crystal  symmetry  system  method  remark  result  measured
tetragonal Sr2TiSnO6  P4/mmm, no. 123  -  SevenNet-0+D3(BJ) (machine-learned potential)  -  formation energy -2.81 eV/atom  -
rhombohedral Bi2SSeTe  R3m, no. 160  2D form, 1 layer thick  DFT-LDA  doubtful: it includes the strain energy of another functional's geometry  formation energy -0.30 eV/atom  -
trigonal Cd2MgSeTe2  P3m1, no. 156  (11-20) surface plane, 4.5 Å thick  HSE06@PBE  -  ionization potential 6.20 eV  -
TiGeO4  Cmmm  (010) surface, 6.4 Å film  r2SCAN+rVV10  -  calculated band gap 2.17 eV  -
V3SnO8  Immm  -  DFT (PBE)  -  magnetic moment 0.25 μB/atom  -
trigonal Co2NiSi6  P-3m1, no. 164  -  DFT-LDA  -  density of states within about 0.4 eV of the Fermi level 0.220 states/eV per atom  -
MnP-type tungsten phosphide  Pnma, no. 62  -  PET-OMat-S (machine-learned potential)  -  volume 14.7 Å³/atom  volume 14.39 Å³/atom (diffraction)
rhombohedral LiAlPI  R3m, no. 160  magnesium incorporated on the lithium sublattice, substituted fraction x = 1/7  PBE+D3  -  density of states within about 0.4 eV of the Fermi level 0.174 states/eV per atom  -
Mo6InAs  Pm-3  neutral In vacancy, 32-atom cell  DFT (PBE)  -  density of states within about 0.4 eV of the Fermi level 0.556 states/eV per atom  -
trigonal MoSTe  P-3m1, no. 164  rhenium incorporated on the molybdenum sublattice (next to 6 Te), doped with 8.33% rhenium  DFT-LDA  doubtful  net spin moment of the cell 0.002 μB; largest spin moment on one atom 0.001 μB  -
monoclinic BeCl2 (beryllium chloride)  C2/c, no. 15  sulfur incorporated on the chlorine sublattice, substituted fraction x = 1/20  HSE06@PBE  -  calculated widest gap near the Fermi level 4.620 eV; calculated gap between filled and empty levels 2.604 eV; net spin moment of the cell 1 μB; largest spin moment on one atom 0.450 μB  -
ScInN2  I41/amd  -  DFT (PBEsol)  -  lattice constant a 4.576 Å; lattice constant c 9.064 Å  -
LiNaAg2O2  C2/c  neutral Ag-on-Na antisite, 24-atom cell, from the pure elements  PBE+D3  doubtful: it includes the strain energy of another functional's geometry  formation energy 1.82 eV  -
triclinic Hf3Zr4N7  P-1, no. 2  oxygen incorporated on the nitrogen sublattice (next to 6 Zr), substituted fraction x = 1/14  DFT (r2SCAN)  -  substitution energy -1.35 eV  -
hexagonal AuScO2  P63/mmc, no. 194  (10-10) surface plane, 8.4 Å thick  MACE-MPA-0 (machine-learned potential)  -  surface energy 0.80 J/m2  -
Sn2Ge4Se3Te3  Cm  (010) surface, 12.5 Å film  DFT (PBEsol)  -  electron affinity 4.16 eV  -